- GaAu₂Mg (P6₃/mmc), (101̄0) slab, 11.4 Å film: DFT (PBEsol) DOS within ~0.2 eV of E_F 0.350 states/eV per atom
- TaHf₂Si₂ (P4/mbm), (100) slab, 6.8 Å film: DFT (PBEsol) E_surf 2.9 J m-2
- InBP2 (R3m), (11-20) surface, 9.1 Å film: DFT (PBEsol) E_surf 0.1 J m-2
- WB₂ (R3̄m), V_B[0] center, 36-atom cell, B-rich: HSE06 hybrid DFT (remark: doubtful: it includes the strain energy of another functional's geometry) E_form 4.0 eV
- Zn₄TaZr₅ (P4/mmm), V_Zr[0] center (site 1 of 3), 40-atom cell: r2SCAN+D3(BJ)-ATM DOS within ~0.4 eV of E_F 0.839 states/eV per atom
- Sn₃AgAu₃ (R3̄): r2SCAN meta-GGA DOS within ~0.4 eV of E_F 0.339 states/eV per atom
- CoPTe (P21/c), (100) surface, 11.5 Å film: r2SCAN meta-GGA valence band maximum below the vacuum level 4.8 eV
- Ga₄Ti₂Sc (I4/mmm), (101) slab, 12.5 Å film: r2SCAN meta-GGA nearest-neighbor distance averaged over all atoms 2.649 Å, height difference between the highest and lowest nuclei in the film 10.71 Å, closest atom–atom distance 2.594 Å
- Sc₂Te₃ (C2/c): r2SCAN meta-GGA volume per atom 30 Å3/atom [experiment: Sc2Te3 (Fddd): volume = 29.41 Å³/atom (298 K, diffraction)]
- SrZn2P2 (P-3m1): r2SCAN meta-GGA a 4.082 Å, cell length c 7.107 Å [experiment: a = 4.1 Å (powder, Guinier X-ray diffraction)]
- marcasite-type CoSe₂, Al_Co center, 1 in 8: DFT (PBEsol) DOS within ~0.4 eV of E_F 0.677 states/eV per atom
- Sr4Cu2Al3 (C2/m), (110) surface, 11.7 Å film: DFT (PBEsol) E_surf 0.8 J m-2
- Pd8Zn2As (Immm): r2SCAN meta-GGA a 4.406 Å, length of lattice vector b 5.683 Å, cell length c 13.27 Å
- Pt₈Sb (I4/mmm), (110) slab, 11.9 Å film: SCAN+rVV10 electron work function 5.8 eV
- Sn₄Rh₃ (R3̄m), Co_Rh center (next to 2 Rh and 6 Sn), 1 in 12: OFR2 DOS within ~0.4 eV of E_F 0.519 states/eV per atom
- Sn₇Ge₄Si (P3m1), Si_Ge[0] center (site 1 of 4), 36-atom cell: HSE03 DOS within ~0.4 eV of E_F 0.079 states/eV per atom
- PdHfAs (P6̄2m), (101̄0) slab, 11.5 Å film: HSE06 hybrid DFT DOS within ~0.2 eV of E_F 0.415 states/eV per atom
- AgAuYMg, (110) surface slab, about 7 Å thick, with Hg for the outermost Ag: DFT (PBEsol) DOS within ~0.2 eV of E_F 0.771 states/eV per atom
- GeSi3 (P-4m2), As substituting for Ge (site 1 of 2), 1 in 12: r2SCAN meta-GGA a 3.892 Å, cell length c 16.39 Å, mean distance between the dopant and its 4 nearest neighbours 2.433 Å, ΔV_atom/V_atom -0.197 %
- BiCuCaBaO₅ (P4mm): HSE06 hybrid DFT DOS within ~0.4 eV of E_F 0.095 states/eV per atom, spin polarization near the Fermi level -36.11 %, highest spin magnetic moment among all atomic sites 0.718 Bohr magnetons
- SnRh (P3̄m1), Co_Rh center, 1 in 18: r2SCAN meta-GGA a 3.904 Å, cell length c 5.722 Å, mean distance between the dopant and its 8 nearest neighbours 2.627 Å, ΔV_atom/V_atom -0.894 %
- Cu₂LuO₄ (I4₁/a), V_Lu[0] center, 28-atom cell, from the pure elements: MACE-MPA-0 (machine-learned potential) E_form 10.9 eV
- ferroelectric NbLiO₃, Rh_Nb center, 1 in 8: DFT (PBEsol) total magnetization of the cell 2 Bohr magnetons, highest spin magnetic moment among all atomic sites 0.860 Bohr magnetons
- Cu₃Ni (P6̄m2), (112̄0) slab, 7.5 Å film: HSE06 hybrid DFT (remark: doubtful: the cells may be in different spin or electronic states, so their differences needn't come from the stated change) magnetization M 0.2 μB per atom
- GeS₂ (I4̄2d), Fe_Ge center, 1 in 16: r2SCAN meta-GGA substitution energy 1.1 eV
- Al₃Rh (P6₃/mmc), (112̄0) slab, 10.6 Å film: HSE06 hybrid DFT electron work function 4.6 eV
- ordered Ta₀.₅Nb₀.₅Au (Cmm2): MS-B86bl DOS within ~0.2 eV of E_F 0.750 states/eV per atom, ⟨v_F⟩ 4.809 10⁵ m/s
- beta-TeI (C2/m), two-dimensional structure, 1 layer: vdW-DF3-opt1 valence band maximum below the vacuum level 6.0 eV
- LaZn2GaGe (Imm2): OFR2 computed band gap 0.0 eV
- ScSe₅ (Cmcm): rVV10 E_f -0.6 eV atom⁻¹
- Pb₃Mg₃S₄Se₂ (C2), Se_S[0] center (3-fold site), 36-atom cell, from the pure elements: r2SCAN meta-GGA E_form 0.2 eV
- beta-TiAl₂O₅ (Cmcm), Cd_Al center, 1 in 12: HISS computed max. energy gap near E_F 3.938 eV, computed HOMO-LUMO gap 1.295 eV, total magnetization of the cell 1 Bohr magnetons, highest spin magnetic moment among all atomic sites 0.290 Bohr magnetons